Computed values

- cubic strontium molybdenum trioxide (#221): r²SCAN shear modulus μ 87 GPa, E 227 GPa [measured: shear modulus 70 GPa (cubic perovskite)]
- Zr9C2N4 (#165): r²SCAN shear modulus μ 100 GPa, E 257 GPa
- Ca3SbO (#221): r2SCAN+rVV10 shear modulus μ 38 GPa, E 95 GPa
- ordered BeTe0.25Se0.75 (#160): r2SCAN+rVV10 shear modulus μ 52 GPa, E 127 GPa
- CsPdSe (#14): r²SCAN shear modulus μ 10 GPa, E 26 GPa
- WMo2GaB3 (#63): r²SCAN shear modulus μ 173 GPa, E 431 GPa
- arsenenic acid (#2): r2SCAN+D4 shear modulus μ 45 GPa, E 114 GPa
- Zn7Si3O12Te (#218): r²SCAN shear modulus μ 37 GPa, E 100 GPa
- V16N17 (#187): r²SCAN shear modulus μ 256 GPa, E 618 GPa
- YCoWO6 (Pna21): r²SCAN shear modulus μ 106 GPa, E 269 GPa
- Ir6BeGa4Al (C2/m): r²SCAN shear modulus μ 115 GPa, E 299 GPa
- SrHf(BO3)2 (#148): r2SCAN+rVV10 shear modulus μ 52 GPa, E 135 GPa
- NbRh3 (Pm-3m): r²SCAN shear modulus μ 159 GPa, E 399 GPa
- Ta5Ni21Pt5Te10 (#82): r²SCAN shear modulus μ 38 GPa, E 95 GPa
- CaHf8Sn7S24 (#6): r2SCAN+rVV10 shear modulus μ 23 GPa, E 57 GPa
- BaNbCN (P4/nmm): GGA-PBEsol shear modulus μ 38 GPa, E 102 GPa
- iron orthoniobate (#109): r2SCAN+U shear modulus μ 97 GPa, E 251 GPa
- AlGeVO5 (Pnma): r²SCAN shear modulus μ 55 GPa, E 148 GPa
- La2HgO2 (I4/mmm): r²SCAN shear modulus μ 23 GPa, E 61 GPa
- BeZrTa2N4 (#10): r²SCAN shear modulus μ 146 GPa, E 368 GPa
- Ti2Cr2C3 (C2/m): r²SCAN shear modulus μ 138 GPa, E 335 GPa
- Mo5OsGaSi (P4mm): GGA-PBEsol shear modulus μ 115 GPa, E 300 GPa
- Hf3Pb2CN (P21/m): r²SCAN shear modulus μ 32 GPa, E 83 GPa
- Ru2PoTe3 (#148): r2SCAN+rVV10 shear modulus μ 81 GPa, E 199 GPa
- Cu2BeGeS4 (#82): r²SCAN shear modulus μ 45 GPa, E 117 GPa
- Mg5W2N7 (#2): r²SCAN shear modulus μ 142 GPa, E 335 GPa
- MgBeTe2 (#29): r2SCAN+rVV10 shear modulus μ 23 GPa, E 58 GPa
- Tc4GeAs6Te (#6): DFT-LDA shear modulus μ 77 GPa, E 198 GPa
- Tl2PuO4 (#55): r²SCAN shear modulus μ 15 GPa, E 40 GPa
- NbO-type molybdenum mononitride: r²SCAN shear modulus μ 208 GPa, E 516 GPa [measured: MoN (P63mc): shear modulus 190 GPa (ultrasonic sound velocities)]
- CsScTe3 (Cmcm): r2SCAN+rVV10 shear modulus μ 6 GPa, E 15 GPa
- KMg2BiTe (#62): r2SCAN+rVV10 shear modulus μ 15 GPa, E 37 GPa